DFT results

| compound | space group | system | method | atomic volume [Å³/atom] | expt. |
|---|---|---|---|---|---|
| monoclinic gallium sesquisulfide | No. 9 | 8 GPa | r2SCAN | 19.0 | Ga2S3 (Cc) at ambient pressure: volume = 21.34 Å³/atom (294 K, diffraction) |